First-principles data

Within r2SCANh, Pb5S2SeTe2 (I4mm) ((110)-plane biaxial strain: +3%) is found to have a calculated minimum direct energy gap of 1.373 eV. Within DD-RSH-CAM, HfSnMo2O10 (P-1) is found to have a calculated minimum direct energy gap of 6.004 eV. Within CAM-B3LYP, KInTe (Cmcm) is found to have a calculated minimum direct energy gap of 2.518 eV. RbBrCl2 (R-3m) was studied in HSE06 hybrid DFT, where its calculated minimum direct energy gap equals 4.067 eV and its directionally averaged hole effective mass (harmonic mean) equals 2.300 m_e. BaPbMo2O8 (I-4) was studied in HSE06 hybrid DFT, where its calculated minimum direct energy gap equals 4.880 eV and its directionally averaged hole effective mass (harmonic mean) equals 2.361 m_e. A sheet of Pb2SeTe was studied in HSE12, where its calculated minimum direct energy gap equals 1.527 eV. C12H4I4Se2S4 (P-1) (at a pressure of 6 GPa) was studied in ωB97X, where its calculated minimum direct energy gap equals 3.695 eV. Rb2PbTe2 (Ibam) (+1.5% biaxial strain in (001), no Poisson relaxation) was studied in ωB97X, where its calculated minimum direct energy gap equals 5.463 eV. In experiments on unstrained Bi2Te2Se (kawazulite, rhombohedral tetradymite-type, R-3m), the band gap is 0.3 eV (single crystal, 295 K, infrared reflectance with Kramers-Kronig analysis). tetradymite-type Bi2Te2Se (R-3m) (uniaxial [11-20] strain of +4.5%) was studied in PBE0, where its calculated minimum direct energy gap equals 0.873 eV. Measurements on unstrained AgAlSe2 (chalcopyrite, I-42d) find a band gap of 2.55 eV. AgAlSe2 (P-4m2) ((001)-plane biaxial strain: +3%) was studied in HSEsol, where its calculated minimum direct energy gap equals 1.543 eV and its median energy of optical transitions equals 6.243 eV. Y2C3N6 (C2/m) (+2% uniaxial strain along [010]) was studied in HSE06 hybrid DFT, where its calculated minimum direct energy gap equals 3.832 eV, its E(ε) − E(0) equals 1.488 meV/atom and its tension-positive uniaxial stress equals 2.066 GPa. Within M06, InSeS (P21/c) is found to have a calculated minimum direct energy gap of 2.973 eV. Within HSE06+D3(BJ), Sc5SbS4Te5 (P3m1) is found to have a calculated minimum direct energy gap of 0.967 eV. HfZr3O8 (I-42m) ((100)-plane biaxial strain: +1.5%) was studied in DD-RSH-CAM, where its calculated minimum direct energy gap equals 6.763 eV and its median energy of optical transitions equals 10.94 eV. In experiments on Ba2BiTaO6 (R-3), the band gap is 3.2 eV (film, 40 nm, optical absorption). Ba2BiTaO6 (C2/m) (+0.75% uniaxial strain along [001]) was studied in TASK, where its calculated minimum direct energy gap equals 3.465 eV. As measured, unstrained SiC (cubic, F-43m) has a smallest direct gap of 6.0 eV (300 K). SiC (P3m1) (+0.75% shear strain between [11-20] and [0001]) was studied in GGA-PBEsol, where its calculated minimum direct energy gap equals 2.721 eV.